Calculated properties

* SiCO4 [Cmmm]: SevenNet-l3i5+D3(BJ) (machine-learned potential) (remark: doubtful: it relaxed to a cell whose proportions differ from the given one's by over 8%) polycrystalline shear modulus in the Voigt-Reuss-Hill approximation 182.2 GPa, Hill-averaged Young's modulus 502.5 GPa, VRH Poisson's ratio 0.379
* SnO2 [P3121]: PBEsol V/N 16 A^3/atom [experiment: SnO2 (P42/mnm): volume = 11.91 Å³/atom (diffraction)]